Calculated properties

| compound | space group | case | functional | remark | result | lab value |
|---|---|---|---|---|---|---|
| CSi5 | #156 | - | DFT (PBE) | - | D_calc 2.483 g/cm³; average nearest-neighbor distance ⟨d_NN⟩ 2.139 angstrom; unit-cell parameter a 3.612 angstrom; unit-cell parameter c 9.023 angstrom; avg. NN distance at the C site (4 neighbors) 2.099 angstrom | - |
| L12 NiPd3 | - | - | DFT (PBEsol) | - | volume per atom 14 Å³/atom | - |
| NbTaV2Si4 | Pmmm | - | PET-OMAD-S (machine-learned potential) | - | volume per atom 14 Å³/atom | - |
| ordered NiSn0.75Si0.25 | #6 | biaxial ε_∥ = +1.5%, (010) plane | DFT (r2SCAN) | - | unit-cell parameter a 5.830 angstrom; b lattice parameter 3.532 angstrom; unit-cell parameter c 6.095 angstrom; D_calc 8.189 g/cm³; average nearest-neighbor distance ⟨d_NN⟩ 2.420 angstrom; minimum distance from Si to its nearest neighbors 2.248 angstrom | - |
| SrMgTa2N4 | I-4m2 | - | DFT (PBE) | - | E_f -0.7 eV per atom | - |
| NbTiV2Si4 | #47 | biaxial ε_∥ = -1%, (010) plane | DFT (PBEsol) | doubtful | E_strain 2.860 meV per atom | - |
| rock-salt LaAs | Fm-3m | at 1 GPa | DFT (r2SCAN) | doubtful: so small a gap may close between the k-points | calculated band gap E_g 0.0 eV | - |
| TaMoN2I2 | #187 | - | PBE+D3(BJ) | - | E_f 0.1 eV per atom | - |
| HgZn5Se6 | #6 | biaxial ε_∥ = -1%, (001) plane | SevenNet-l3i5 (machine-learned potential) | - | E_strain 1.520 meV per atom; average in-plane stress (σ_xx + σ_yy)/2 (tensile > 0) -0.995 GPa | - |
| GaN5O14 | #82 | at 4.5 GPa | HSE06@PBE | - | calculated E_g^dir 4.211 eV | - |
| PbSiGe2 | #115 | constrained to the SnSiGe2 lattice | DFT (PBE) | - | G_Hill 30.60 GPa; Hill-averaged Young's modulus 78.96 GPa; c11 107.1 GPa; c12 35.87 GPa; c13 47.06 GPa; c33 90.44 GPa | - |
| NiO | #166 | biaxial ε_∥ = +1.2%, (11-20) plane | MACE-MPA-0 (machine-learned potential) | - | E_strain 3.440 meV per atom; average in-plane stress (σ_xx + σ_yy)/2 (tensile > 0) 4.786 GPa | - |
| monoclinic In2Ge2O7 | - | +1.8% shear deformation between [100] and [010] | DFT (PBEsol) | - | conduction-band effective mass 0.24 mₑ | - |
| TaWRu3Co3 | #99 | - | MACE-MPA-0 (machine-learned potential) | - | G_Hill 128.7 GPa; Hill-averaged Young's modulus 333.7 GPa; c11 384.3 GPa; c12 201.7 GPa; c13 215.9 GPa; c33 425.2 GPa | - |
| CrSi2 | P6422 | -1.2% uniaxial strain along [0001] | DFT (r2SCAN) | - | calculated band gap E_g 0.6 eV | unstrained CrSi2 (P6222): band gap = 0.3 eV (300 K) |
| Sc2Sb2Te3 | R-3m | - | PBE+D3(BJ) | - | mean density of states in a window of roughly ±0.2 eV centred on E_F 0.983 states/eV per atom | - |
| Ta2Nb5VN8 | #156 | at 6 GPa | DFT (PBE) | - | mean density of states in a window of roughly ±0.4 eV centred on E_F 0.390 states/eV per atom | - |
| In2GaPSb2 | #156 | - | PW91 | - | volume per atom 31 Å³/atom | - |
| hexagonal Na3Sb | - | biaxial ε_∥ = +1.5%, (0001) plane | PET-OMAD-S (machine-learned potential) | - | volume per atom 30 Å³/atom | unstrained Na3Sb (P63/mmc): volume = 29.48 Å³/atom (diffraction) |
| Ru2VN3 | #174 | - | optB88-vdW | - | calculated band gap E_g 0.0 eV | - |
| RuCoSi2 | #123 | at 9 GPa | PW91 | - | mean density of states in a window of roughly ±0.2 eV centred on E_F 0.464 states/eV per atom | - |
| SnGeTe2 | Cm | - | DFT (LDA) | - | minimum distance from Te to its nearest neighbors 2.826 angstrom; longest Te–neighbour distance in the first coordination sphere 3.242 angstrom | - |
| GaAs | - | -3% equibiaxial strain in (001), other strain components zero | DFT (LDA) | - | hole eff. mass (directional harmonic avg.) 0.115 mₑ; E_strain 23.66 meV per atom; average in-plane stress (σ_xx + σ_yy)/2 (tensile > 0) -5.929 GPa | unstrained GaAs (zinc blende, F-43m): hole mass = 0.5 m_e |
| NiMo | #10 | - | WC | without LO-TO splitting | highest phonon wavenumber at q = 0 (without LO–TO splitting) 271 cm⁻¹ | - |
| ordered Ge0.75Si0.25O2 | #71 | under uniaxial strain of -2.4% in the [100] direction | PET-OMat-S+D3(BJ) (machine-learned potential) | - | volume per atom 9 Å³/atom | - |
| ordered Ga0.5Al0.5As0.5Sb0.5 | #160 | at 1 GPa | DFT (PBE) | without LO-TO splitting | highest phonon wavenumber at q = 0 (without LO–TO splitting) 320 cm⁻¹ | - |
| HfZrFe2Si2 | P-62m | - | DFT (PBE) | - | calculated band gap E_g 0.0 eV | - |
| PdTeSe | #12 | under uniaxial strain of +0.75% in the [010] direction | DFT (PBE) | - | unit-cell parameter a 11.95 angstrom; b lattice parameter 3.983 angstrom; unit-cell parameter c 6.844 angstrom; D_calc 7.590 g/cm³; average nearest-neighbor distance ⟨d_NN⟩ 2.609 angstrom; minimum distance from Pd to its nearest neighbors 2.569 angstrom | - |
| PbGe2C | #156 | - | rev-vdW-DF2 | doubtful | unit-cell parameter c 8.598 angstrom | - |
| ordered W0.5Mo0.5S1.5Se0.5 | #156 | - | PBE+D3(BJ) | - | volume per atom 18 Å³/atom | - |
| Sr2NbZrO6 | #123 | - | SevenNet-l3i5 (machine-learned potential) | - | lowest q = 0 optical phonon frequency ν_opt (minus sign if imaginary) -36.36 cm⁻¹ | - |
| ZrPtS2Se2 | #164 | - | rev-vdW-DF2 | - | D_calc 6.343 g/cm³; average nearest-neighbor distance ⟨d_NN⟩ 2.548 angstrom; unit-cell parameter a 3.693 angstrom; unit-cell parameter c 11.27 angstrom; avg. NN distance at the Zr site (6 neighbors) 2.578 angstrom | - |